Computed values

| Crystal | Space group | Case | Method | Remark | Result |
|---|---|---|---|---|---|
| Ba7MgW8N24 | #1 | - | hybrid DFT (HSE06) | - | V/N 17 Å^3/atom |
| melilite-type Ba2ZnGe2O7 | - | - | hybrid DFT (HSE06) | - | V/N 16 Å^3/atom |
| orthorhombic LaFeO3 | Pnma | (120) surface | r2SCAN+U | - | E_surf 1.3 J/m^2 |
| YSbSe3 | P21/m | - | r2SCAN+D4 | - | V/N 29 Å^3/atom |
| KAuI4 | P21/c | neutral I vacancy | r2SCAN+rVV10 | - | change in net magnetic moment per vacancy 1 μB |
| IrGa3 | P42/n | - | r2SCANh | - | total magnetic moment per atom 0.0 μ_B/atom |
| AsSe2 | C2 | - | hybrid DFT (HSE06) | - | theoretical bandgap 1.6 eV |
| Zr4CuO2 | #63 | (001)-oriented surface, slab: large | DFT (r2SCAN) | - | DFT-r2SCAN adsorption energy of atomic fluorine -3.298 eV |
| BaGaF5 | #19 | - | hybrid DFT (HSE06) | - | theoretical minimum vertical gap between the valence and conduction bands 8.54 eV; theoretical band gap with SOC 8.52 eV |
| SrAl2Se4 | #66 | - | an estimate of Ce³⁺'s light (PBEsol ΔSCF and a learned potential's force constants) | - | estimated ΔE_Stokes(Ce³⁺) 0.16 eV; est. emission FWHM per band (Ce³⁺ doublet, 300 K) 156 meV |
| Ho2CF2 | #164 | point defect H_i | r2SCAN+rVV10, against HSE06's band edges | 4f levels left out | energy separation between the deepest defect level and the nearest band edge 0.37 eV; donor ionization energy ΔED from the conduction band edge 0.37 eV; acceptor level position above Ev 1.55 eV; ΔE_form(H_i, q = +1) at the VBM -0.63 eV |
| GdAuAl2 | #63 | - | DFT (r2SCAN) | - | formation energy from the elements -0.7 eV/atom |
| PrNb2Ir2 | #139 | (104)-oriented surface | DFT (PBEsol) | - | E_surf 2.0 J/m^2 |
| clinopyroxene CaCoGe2O6 | - | - | r2SCAN+U | - | total magnetic moment per atom 0.0 μ_B/atom |
| NdPS | Pnma | neutral S vacancy, S-rich | r2SCAN+rVV10 | - | formation energy 3.7 eV |
| W31Ag | #225 | - | DFT (r2SCAN) | - | shear modulus 152 GPa; modulus of elasticity in tension 393 GPa |